First-principles data

1. yttrium scandium antimonide (Y₃ScSb₄) (Pm-3m): GGA-PBEsol cell volume per atom 27.7 Å³/atom
2. rutile tin(IV) oxide, biaxially strained by -2.4% in the (001) plane: PBE+rVV10L electron effective mass m* 0.18 mₑ; vs experimental value: unstrained SnO2 (P42/mnm): electron mass = 0.3 m_e (density-of-states)
3. α-diplatinum silicide: revPBE D(E) averaged from about 0.2 eV below to about 0.2 eV above EF 0.255 states/eV per atom, ⟨vF⟩ 10.42 10⁵ m/s
4. barium lead selenide (BaPb₃Se₄) (Pm-3m): GGA-PBEsol cell volume per atom 30.2 Å³/atom
5. half-Heusler LiInSn: GGA-PBEsol cell volume per atom 24.8 Å³/atom; vs experimental value: volume = 24.80 Å³/atom (diffraction)
6. WMoAgAl5 (P4/mmm): PET-OMat-S (machine-learned potential) Hill-averaged shear modulus GH 86.71 GPa, VRH-averaged elastic modulus E 216.6 GPa, elastic stiffness coefficient c11 233.0 GPa, elastic stiffness coefficient c12 130.7 GPa, elastic stiffness coefficient c13 80.50 GPa, elastic stiffness coefficient c33 247.5 GPa
7. half-Heusler ScNiSb, +2.4% uniaxial deformation along [001], cell otherwise fixed: PET-OMat-S+D3(BJ) (machine-learned potential) strain energy Es 7.086 meV per atom, uniaxial stress (+ tensile, − compressive) 4.985 GPa
8. halite (common salt): GGA-PBEsol cell volume per atom 22.0 Å³/atom; vs experimental value: volume = 22.43 Å³/atom (diffraction)